HfSb2Se5 [P-3m1] was studied in r2SCAN+D4, where its closest approach in energy of the top valence band to the next lower band around the VBM equals 0.68 eV, its smallest principal effective mass of holes equals 0.41 m_e, its maximum eigenvalue of the hole effective-mass tensor equals 0.64 m_e, its energy separation to the next band at the valence band maximum equals 1.22 eV and its mean in-plane effective mass of electrons m$_{e}$* equals 0.45 m_e.

Ga2Te5 [I4/m] was studied in HSE06, where its theoretical minimum vertical gap between the valence and conduction bands equals 1.55 eV. Experimentally, Ga2Te5 (I4/m) has a smallest direct gap of 1.36 eV (film, optical absorption corrected for scattering).

Zr2HS3Br3 [P1] was studied in r2SCAN+rVV10, where its crystal density equals 3.72 g/cm3, its formation energy with respect to competing phases equals 41 meV per atom and its atomisation energy per atom equals 4.50 eV/atom.

CuAuBe$_{2}$ [Fm$\bar{3}$m, #225] was studied in linear response in PBEsol, where its EPC constant λ equals 0.48.

Within r2SCAN, YBeAl3 [I4mm] is found to have an atomic volume of 17.4 Å³ per atom.

Within r2SCAN, NaCaSb [Pnma] is found to have a m$_{e}$* of 0.68 m_e.

Within DD-r2SCANH with spin-orbit coupling, Zn2(NH2)F3 [P21/m] is found to have a difference between the lowest direct and fundamental band gaps (E$_{dir}$ − E$_{g}$) in DD-r2SCANH of 0.02 eV.

Bi(BF$_{4}$)F$_{2}$ [Cm, #8] was studied in r2SCAN, where its high-frequency relative permittivity equals 2.42.

Within r2SCAN, Hf$_{3}$SnC$_{2}$ MAX phase is found to have a magnetic moment of 0.00 μ_B/atom.

PdBeSi$_{3}$ [P3m1, #156] was studied in r2SCAN, where its atomic volume equals 17.1 Å³ per atom.

Within r2SCAN, NaIrHgH$_{6}$ [F$\bar{4}$3m, #216] is found to have an atomic volume of 9.5 Å³ per atom.

CeF6K2 [P-62m] was studied in r2SCAN, where its formation enthalpy equals -3.65 eV/atom.

Within r2SCAN+rVV10, La$_{2}$ON [P4/mmm, #123] is found to have a crystal density of 7.25 g/cm3, an atomisation energy per atom of 6.44 eV/atom and a Fermi-level density of states of 0.289 per eV per atom.

Within r2SCAN, of the electrons alone, at long wavelengths, K$_{2}$HgO$_{2}$ [I4/mmm, #139] is found to have an index of refraction of 1.725 and a birefringence Δn of 0.211.

Sr3RhPt2 [P63/mcm] was studied in PBEsol, where its atomic volume equals 26.6 Å³ per atom.

CaTb4Si3O13 [P63] was studied in r2SCAN, where its formation enthalpy equals -3.59 eV/atom.

Na$_{2}$BaPb [Pmmn, #59] was studied in r2SCAN, where its magnetic moment equals 0.00 μ_B/atom.

Within r2SCAN+rVV10, SnP$_{2}$S$_{6}$ [R3, #146] is found to have an atomic volume of 22.6 Å³ per atom.

CrNiB$_{2}$ [Amm2, #38] was studied in r2SCAN, where its crystal density equals 6.77 g/cm3, its atomisation energy per atom equals 5.42 eV/atom and its Fermi-level density of states equals 0.344 per eV per atom.

Within r2SCAN+D4, HgAlS$_{2}$ [C2/m, #12] is found to have an atomic volume of 23.6 Å³ per atom.

dihydrogen dioxide [P4$_{1}$2$_{1}$2, #92] was studied in r2SCAN+D4, where its atomic volume equals 7.4 Å³ per atom. Experimentally, it has a volume of 8.24 Å³/atom (diffraction).

Within at 0 K, r2SCAN, RbMoO3F [P1] is found to have a largest component of the clamped Pockels tensor of 29.56 pm/V, a maximum ratio of clamped n³r to the dielectric constant in the field direction of 19.73 pm/V and a clamped n³r along the optimal direction of 210.1 pm/V.

Rb$_{2}$LiNbO$_{4}$ [Cmc2$_{1}$, #36] was studied in HSE06, where its theoretical minimum vertical gap between the valence and conduction bands equals 5.55 eV.

PtGa [Pnma, #62] was studied in PBEsol, where its formation enthalpy equals -0.64 eV/atom. When PtGa (P213) is measured, the formation enthalpy is -114.6 kJ/mol (298 K, direct synthesis calorimetry).

Mg$_{7}$H$_{10}$F$_{4}$ [C2/m, #12] was studied in HSE06, where its magnetic moment equals 0.00 μ_B/atom.

strontium thorate [Pnma, #62] was studied in r2SCAN, where its crystal density equals 7.19 g/cm3 and its atomisation energy per atom equals 6.88 eV/atom. In the lab, SrThO3 (Pnma) shows a density of 7.07 g/cm³ (orthorhombic perovskite, theoretical density).

Within r2SCAN, LiBiOF$_{2}$ [P4/nmm, #129] is found to have a crystal density of 7.40 g/cm3, a formation energy with respect to competing phases of 36 meV per atom and an atomisation energy per atom of 4.09 eV/atom.

NaBa2BiO [P4/mmm] was studied in r2SCAN+rVV10, where its atomic volume equals 28.9 Å³ per atom.

Within PBEsol, HfWB$_{4}$ [Immm, #71] (wavelength: 633, thickness: 10) is found to have a minimum ħω_p over polarizations of 5.74 eV, a second-highest principal plasma energy divided by the highest of 0.99, a spectral reflectance at 633 nm of 71 %, a negative of the ratio of the real to the imaginary part of the permittivity at 633 nm of 0.64, a CIELAB lightness of 87 and a CIELAB red–green component of -1.

Within Boltzmann equation in r2SCAN, Nd$_{2}$VO$_{4}$(PO$_{4}$) [Pc, #7] (temperature: 300) is found to have an avg. lattice thermal conductivity (LTC) at 300 K with the r2SCAN meta-GGA of 2.3 W m-1 K-1, a r2SCAN BTE phonon thermal conductivity κ$_{ph}$ in the direction of poorest heat conduction at 300 K of 2.11 W m-1 K-1, a ratio of largest to smallest principal lattice thermal conductivity at 300 K from the phonon Boltzmann equation at the r²SCAN level of 1.26, an average frequency-normalised phonon broadening at 300 K at the r2SCAN level of 2.5 % and an off-diagonal fraction κ$_{OD}$/κ$_{L}$ at 300 K (BTE, r2SCAN) of 16 %.

Within r2SCAN, Na$_{5}$CuO$_{2}$Te [P4/mmm, #123] is found to have a crystal density of 3.06 g/cm3, a formation energy with respect to competing phases of -21 meV per atom and an atomisation energy per atom of 3.14 eV/atom.

Within r2SCAN+rVV10, GeBrCl [Pnma] is found to have a theoretical bandgap of 2.92 eV.